{"formula": "Heusler Ni2MnSn", "sg": "Fm-3m", "case": "(110) surface, 8.6 Å film", "xc": "DFT (PBE)", "density of electronic states g(E) within roughly 0.2 eV on either side of the Fermi level [states/eV per atom]": 0.652, "spin polarization near the Fermi level [%]": -28.87}
{"formula": "orthorhombic In2Sn2Au", "sg": "C222, No. 21", "case": "As-on-In substitution (As_In) (site 2 of 2), 8.33% As-doped", "xc": "r2SCAN meta-GGA", "length of lattice vector a [Å]": 6.526, "lattice parameter b [Å]": 11.79, "c-axis length [Å]": 6.455, "mean dopant-site bond length (CN = 4) [Å]": 2.796, "relative change in volume per atom [%]": -0.886}
{"formula": "CaV2O6", "sg": "C2/m", "case": "(010) surface, 3.7 Å film", "xc": "DFT (PBEsol)", "E_vac − E_CBM [eV]": 4.74}
{"formula": "N-phase NbNaO3", "case": "(11-20) face, slab thickness = 11.0 Å", "xc": "HSE06@PBE", "calculated minimum direct band gap [eV]": 4.418, "expt.": "bulk NbNaO3 (Pbcm): smallest direct gap 4.45 eV (295 K, spectroscopic ellipsometry)"}